According to PBEsol, a film, in (001) orientation, of Fe3Ni2 (about 13 Å thick ({100} on the underlying tetragonal axes), with Pt for the outermost Ni) has a mean NN distance of 2.456 angstrom, a thickness excluding van der Waals radii of 12.26 angstrom and a shortest interatomic distance between a substituted site and the remainder of the film of 2.526 angstrom.

According to r²SCAN, the P_N defect (site 1 of 4) in Ga2InN3 in R3 (1 in 12) has a lattice constant a of 5.836 angstrom, a c lattice constant of 16.33 angstrom, an average distance from the dopant site to its 4 nearest neighbors of 2.332 angstrom and a lattice volume change on a per-atom basis of 4.843 %.

According to SevenNet-l3i5 (machine-learned potential), PdAu7 in Fm-3m has a V/N of 18 Å³ per atom.

At the LDA level, the (1 1 0) surface of Mo (17.6 Å film) shows an E_surf of 3.3 J m-2. As measured, Mo (Im-3m) has a mean surface energy of 2.6 J/m².

According to PBEsol, the Lu_i^0 defect in LuScSi2O7 in C2 (33-atom cell, from the pure elements) (remark: doubtful) has a defect formation enthalpy ΔHf of 3.7 eV.

According to GLLB-SC, Zn2SeTe in P3m1 has a calculated band gap of 1.0 eV. Experiment gives ZnSe0.5Te0.5 (alloy, F-43m) a band gap of 2.12 eV.

At the LDA (VWN) level, a film, in (101) orientation, of TiH2 (about 8 Å thick) shows an electronic density of states near the Fermi level (within about 0.2 eV) of 0.533 states/eV per atom.

According to PBE, a film, in (11-20) orientation, of AlCu (about 8 Å thick ({110} on the underlying cubic axes), with Ag for the outermost Cu) has an electron work function of 4.5 eV.

According to LDA, a two-dimensional (2D) nanosheet of tungstenite (WS2) in P6_3/mmc (3 layers) has a calculated band gap of 1.1 eV. In experiments on WS2 (2H monolayer, P63/mmc), the optical gap is 2.04 eV (monolayer, film, 280 K, photoluminescence).

According to PBE, the V_Li^0 defect (2-fold site) in Li6O2ClBr in P4/mmm (30-atom cell, from the pure elements) has a defect formation enthalpy ΔHf of 3.7 eV.

According to vdW-DF-C09, the (11-20) surface of InBPAs in P3m1 (3.7 Å film) has an E_vac − E_VBM of 5.4 eV.

At the SevenNet-0 (machine-learned potential) level, ZnCdGe2P4 in I-4 shows a V/N of 22 Å³ per atom.

According to PET-OMAD-S (machine-learned potential), Pd2Si in P-62m has a ΔHf of -0.8 eV/atom. Measurements on it find a formation enthalpy of -240.2 kJ/mol.

According to LDA, the (1 1 0) surface of chalcopyrite CuGaSe2 in I-42d (5.9 Å film) (remark: doubtful: it includes the strain energy of another functional's geometry) has an E_surf of 0.6 J m-2.

At the HSE06@PBE level, the (110) surface of zinc-blende GaP in F-43m (5.8 Å film) shows a calculated minimum direct energy gap of 1.601 eV. Experimentally, bulk GaP (sphalerite, F-43m) has a smallest direct gap of 2.9 eV.

According to LDA, the (0 0 1) surface of CoPdSi2 in P2_1 (4.6 Å film) has an electron work function of 4.9 eV.

According to PBE+D3(BJ), TaW3S4Se4 in P3m1 has an electronic density of states near the Fermi level (within about 0.4 eV) of 0.196 states/eV per atom.

At the PBE level, the Ca_Ba defect in BaSrPt2As2 in P-3m1 (1 in 4) (remark: doubtful) shows an electronic density of states near the Fermi level (within about 0.4 eV) of 0.473 states/eV per atom.

At the r²SCAN level, Pt2ZnAg in P4/mmm shows an electronic density of states near the Fermi level (within about 0.4 eV) of 0.406 states/eV per atom.

According to PBE, the (11-20) surface of WSiC2 in R3m (9.3 Å film) has an E_surf of 1.9 J m-2.

According to PBEsol+D3(BJ), a sheet of InGaS2 in P-3m1 (2 layers) has a calculated minimum direct energy gap of 1.603 eV.

According to MACE-MPA-0+D3(BJ) (machine-learned potential), wolframite-type ScTaO4 has a V/N of 12 Å³ per atom.

According to PBE, the V_N^0 defect (next to 1 Nb and 5 Ti) in Ti4NbN5 in C2/m (30-atom cell) has an electronic density of states near the Fermi level (within about 0.4 eV) of 0.449 states/eV per atom.

According to RPBE, the (0 1 0) surface of SiGe in Imm2 (19.4 Å film, hydrogen-capped) has an E_vac − E_VBM of 4.3 eV.